DFT results

| Compound | Symmetry | Case | lab value | Method | Cell volume per atom [Å³ per atom] |
|---|---|---|---|---|---|
| Ba2BiSbO6 | C2/m | +1% uniaxial strain along [100] | unstrained Ba2BiSbO6 (C2/m): volume 15.54 Å³/atom (diffraction) | PET-OMat-S (machine-learned potential) | 16 |
| Rb2In2SiGe3O12 | P1 | - | - | SevenNet-0 (machine-learned potential) | 14 |
| BiAsO4 | I41/a | - | volume 12.58 Å³/atom (diffraction) | PET-OMAD-S (machine-learned potential) | 13 |
| monoclinic Co₂LuY | Pm | - | - | SevenNet-l3i5 (machine-learned potential) | 19 |